[DFT-r2SCAN] Cu4Pt3 (R3m), under biaxial strain of -1% in the (0001) plane: density of states within about 0.2 eV of the Fermi energy = 0.430 states/eV per atom, strain energy = 3.323 meV atom⁻¹, mean biaxial stress (tension positive) = -4.101 GPa
[DFT-PBEsol] NbCsN2 (Fd-3m): volume = 21.5 A^3/atom
[DFT-r2SCAN] CoNiAgCu (Pmm2): formation energy = 0.27 eV/atom
[DFT-PBEsol] Al5Co (P4/mmm): volume = 14.6 A^3/atom
[DFT-HSE06] BiIn (P-6m2), +2% uniaxial deformation along [0001], cell otherwise fixed (remark: doubtful: it relaxed to a cell whose proportions differ from the given one's by over 8%): density of states within about 0.2 eV of the Fermi energy = 0.449 states/eV per atom, average v_F = 11.93 10⁵ m/s, strain energy = 3.800 meV atom⁻¹, uniaxial stress (tension positive) = 1.696 GPa
[PET-MAD-S 1.6 (machine-learned potential)] LuGe3 (Cmcm): volume = 19.6 A^3/atom
[GAM] Al6N2P3As (P3m1), at a pressure of 8 GPa: volume = 16.2 A^3/atom
[DFT-r2SCAN] La6Sn3Se2 (I4/mmm): density of states within about 0.4 eV of the Fermi energy = 0.577 states/eV per atom
[TPSSh] Sc2MnTeO8 (Cmmm), spins ferromagnetic: computed E_g = 1.79 eV
[SG4] In3Ni2 (P-3m1), +2.4% uniaxial deformation along [0001], cell otherwise fixed: density of states within about 0.2 eV of the Fermi energy = 0.333 states/eV per atom, uniaxial stress (tension positive) = 4.734 GPa
[DFT-PBEsol] Ta2Sr2O7 (Cmc2_1) (remark: doubtful): directionally averaged hole effective mass (harmonic mean) = 1.809 m_0
[DFT (LDA)] SnHBr3 (P6_3): directionally averaged hole effective mass (harmonic mean) = 2.511 m_0
[SevenNet-l3i5 (machine-learned potential)] Fe3LiC (Pm-3m) (remark: without LO-TO splitting): highest optical phonon frequency at Γ = 632 1/cm
[DFT-r2SCAN] BiLiCa (P4/nmm): directionally averaged hole effective mass (harmonic mean) = 0.212 m_0
[DFT (LDA)] PbGe2SSe2 (Imm2), at 6 GPa: volume = 20.7 A^3/atom
[HISS] Al8Ir (I4/mmm), under biaxial strain of -2.25% in the (110) plane: density of states within about 0.2 eV of the Fermi energy = 0.332 states/eV per atom, strain energy = 12.27 meV atom⁻¹, mean biaxial stress (tension positive) = -6.157 GPa
[DFT-r2SCAN] Zn2Pt5Nb (I4/mmm), under biaxial strain of -2% in the (001) plane: volume = 14.8 A^3/atom
[DFT (LDA)] ordered Mg0.5Hg0.5SiAs2 (Aem2) (remark: doubtful: it includes the strain energy of another functional's geometry): ΔE relative to the I-4 configuration = 37.25 meV atom⁻¹
[HSE06+D3(BJ)] C6H2B2Cl2O4 (P-1), at a pressure of 1 GPa (remark: doubtful): directionally averaged hole effective mass (harmonic mean) = 1.680 m_0
[DFT-HSE06] Pt2BaB2 (I4/mmm): computed E_g = 0.00 eV
[SOGGA] MnFrSb (P4/nmm): formation energy = -0.10 eV/atom
[DFT-PBEsol] PdCoAs (P4/nmm): computed E_g = 0.00 eV
[DFT-r2SCAN] Mg2Cd3ZnS6 (P2/m), -1% uniaxial strain along [001]: unit-cell edge length a = 6.574 Å, b-axis lattice constant = 3.789 Å, lattice parameter c = 9.203 Å, ρ = 4.663 g cm⁻³, average distance from each atom to its closest neighbor = 2.550 Å, minimum first-shell distance around Cd = 2.594 Å
[MGGAC] YbPt (Pm-3m), -1.2% biaxial strain in the (111) plane: density of states within about 0.2 eV of the Fermi energy = 0.283 states/eV per atom, average v_F = 3.464 10⁵ m/s
[SevenNet-0 (machine-learned potential)] ordered Ti2In0.5Ga0.5 (C2/m) (remark: doubtful: it relaxed to a cell whose proportions differ from the given one's by over 8%): arithmetic mean of the Voigt and Reuss shear moduli = 17.85 GPa, Hill-averaged Young's modulus = 50.62 GPa, isotropic Poisson ratio (VRH) = 0.418, v_L (polycrystal) = 4.624 km s⁻¹, transverse elastic wave velocity in the polycrystal = 1.736 km s⁻¹, θ_D from the mean sound velocity = 225.6 K
[TM] Cu3Cr (Pmmn), with the lattice vectors of CrRh3: computed E_g = 0.00 eV
[optB88-vdW] Al4Pt2Cr (R-3m) (remark: doubtful: it includes the strain energy of another functional's geometry): formation energy = -0.79 eV/atom
[PET-MAD-S 1.6 (machine-learned potential)] Bi3Zn2Mg2Na (R-3m): volume = 28.1 A^3/atom
[rigid-ion Morse (force field)] Sn3GeO8 (Pmmm), +1% biaxial strain in the (010) plane, other dimensions held: strain energy = 3.859 meV atom⁻¹, mean biaxial stress (tension positive) = 5.322 GPa
[PET-OMat-S+D3(BJ) (machine-learned potential)] hexagonal Y2O3 (P-3m1), -1% uniaxial strain parallel to [11-20]: volume = 13.4 A^3/atom [observed: unstrained Y2O3 (Ia-3): volume = 14.91 Å³/atom (diffraction)]
[PET-OMat-S (machine-learned potential)] Zn8IrCu3 (Pm-3m): B_0 = 74 GPa
[DFT-PBEsol] ordered NaCd0.5Zn0.5F3 (Fm-3m) (remark: without LO-TO splitting): highest optical phonon frequency at Γ = 550 1/cm